Simulation summary

Compound, Symmetry, System, expt., Theory, Remark, Result
Co3F3O4P, No. 146, -, -, MACE-MPA-0 (machine-learned potential), doubtful: it relaxed to a cell whose proportions differ from the given one's by over 8%, mean atomic volume 16.4 Å^3/atom
AlGaInLuO6, No. 8, -, -, DFT-PBEsol, -, CBM effective mass 0.28 m_0
Ge2LaRu2, No. 139, +2% (110) biaxial strain, -, DFT-PBEsol, -, mean atomic volume 18.8 Å^3/atom
C2Hf3N6Nb5, No. 38, -1% (001) biaxial strain, -, DFT-r2SCAN, -, a 4.380 Å; lattice parameter b 6.353 Å; cell parameter along the c axis 12.77 Å; ρ 10.36 g/cc; mean nearest-neighbour distance 2.191 Å; shortest center-to-vertex distance in the N coordination polyhedron 2.190 Å
HfO6PbSr2, No. 87, at the lattice parameters of Sr2HfRuO6, -, AM05, -, theoretical minimum direct band gap 3.000 eV
GePd3Ru3Si2, No. 174, at the lattice parameters of Pd3Ni3GeSi2, -, DFT-PBEsol, -, D(E) averaged from about 0.2 eV below to about 0.2 eV above E_F 0.879 states/eV per atom
A-type lutetium(III) oxide, No. 164, +1.5% (0001) biaxial strain, unstrained Lu2O3 (Ia-3): band gap 5.5 eV (optical edge), DFT-PBE, -, theoretical minimum direct band gap 3.880 eV
CaO12PbSb4, No. 162, -, -, vdW-DF-cx, -, theoretical minimum direct band gap 2.882 eV